Simulation summary

DFT-r2SCAN run on tetragonal CrRb₃O₄ (space group I-42m, No. 121) finished: calculated VBM–CBM gap = 0.32 eV
DFT-r2SCAN run on Hf2Ir3Ni3 (space group Pmmm) finished: ΔHf = -0.69 eV per atom
r2SCAN+D3(BJ) run on monoclinic C₆H₄Br₂O₂Se (space group Pc, No. 7), pressurized to 1.5 GPa (remark: doubtful) finished: effective mass of electrons = 1.02 m₀
DFT-HSE06 run on tetragonal magnesium gallium selenide (space group P-42m, No. 111) finished: calculated min. direct gap = 2.266 eV; vs observed: MgGa2Se4 (defect chalcopyrite-like, tetragonal, I-4): band gap = 2.96 eV (powder, 300 K, UV-Vis-NIR diffuse reflectance)
PET-OMat-S (machine-learned potential) run on hexagonal SnCoTa (space group P-62m, No. 189) finished: ΔHf = -0.02 eV per atom
DFT-r2SCAN run on cubic Zr₄B₃C (space group Pm-3m, No. 221) finished: electronic density of states near the Fermi level (within about 0.2 eV) = 0.471 states/eV per atom
DFT-r2SCAN run on rhombohedral Si₇Ge₂Sn₅ (space group R3m, No. 160), pressurized to 4 GPa finished: volumetric change = -5.130 %
DFT-r2SCAN run on monoclinic GaIn₅P₆ (space group C2/m, No. 12) finished: V/N = 20.6 Å3/atom
PET-MAD-S 1.6 (machine-learned potential) run on orthorhombic AuLaCaSSe₂ (space group Cmcm, No. 63) (remark: without LO-TO splitting) finished: maximum zone-center phonon frequency (no LO-TO splitting) = 227 1/cm
GFN1-xTB (tight binding) run on tetragonal SnAg₈ (space group I4/mmm, No. 139) (remark: without LO-TO splitting) finished: maximum zone-center phonon frequency (no LO-TO splitting) = 164 1/cm
DFT-HSE06 run on tetragonal Mg₂Sn₂PbTe₅ (space group I4mm, No. 107), +3% strain along the [110] axis, no transverse cell relaxation finished: average nearest-neighbor distance ⟨dNN⟩ = 2.992 angstrom, minimum distance from Pb to its nearest neighbors = 3.141 angstrom, maximum distance from Pb to its first-shell neighbors = 3.243 angstrom
rev-vdW-DF2 run on monoclinic CrAsSe₄ (space group C2/m, No. 12), ferromagnetic alignment finished: V/N = 21.2 Å3/atom
DFT (LDA) run on Cd3PbS4 (space group Pm-3m) (remark: doubtful: it includes the strain energy of another functional's geometry) finished: ΔHf = -0.54 eV per atom
B3LYP run on tetragonal In₂B₃N₅ (space group I-4m2, No. 119) finished: calculated VBM–CBM gap = 2.11 eV
DFT-HSE06 run on rhombohedral Li₂SiWO₆ (space group R3, No. 146) finished: ΔHf = -2.33 eV per atom
DFT-r2SCAN run on monoclinic SnTa₂O₆ (space group C2/c, No. 15), [010] axis strained uniaxially by -2% finished: V/N = 12.9 Å3/atom; vs observed: unstrained SnTa2O6 (Cc): volume = 12.85 Å³/atom (diffraction)
TASK run on orthorhombic ordered Hg₀.₅Cd₀.₅S₀.₇₅Se₀.₂₅ (space group Pmm2, No. 25) finished: effective mass of electrons = 0.13 m₀
DFT-PBEsol run on monoclinic ordered K₀.₅Rb₂.₅AuBr₂ (space group C2/m, No. 12) finished: V/N = 39.5 Å3/atom
DFT (LDA) run on In6Se5S (space group P3m1) (remark: doubtful: the gap is so narrow that the bands may be inverted) finished: effective mass of electrons = 0.06 m₀
r2SCAN+D3(BJ) run on triclinic C₃H₆N₁₀O₃ (space group P1, No. 1) finished: calculated min. direct gap = 1.646 eV
DFT-HSE06 run on orthorhombic Zn₃BeTeS₃ (space group Imm2, No. 44), Cm configuration, 42% heteroatomic pairs finished: median photon energy hν for optical transitions = 6.849 eV
DFT-HSE06 run on monoclinic Cd₂PbSe₃ (space group C2/c, No. 15) finished: calculated min. direct gap = 1.394 eV
DFT-r2SCAN run on hexagonal ordered Si₀.₅Sn₀.₅ (space group P6₃mc, No. 186), (0001) plane strained biaxially by +2% finished: length of lattice vector a = 4.322 angstrom, c-axis lattice parameter = 6.949 angstrom, crystal density = 4.337 g/cc, average nearest-neighbor distance ⟨dNN⟩ = 2.623 angstrom, minimum distance from Si to its nearest neighbors = 2.623 angstrom, maximum distance from Si to its first-shell neighbors = 2.636 angstrom
TASK run on trigonal Al₆YBN₈ (space group P3m1, No. 156) (remark: doubtful) finished: effective mass of electrons = 2.36 m₀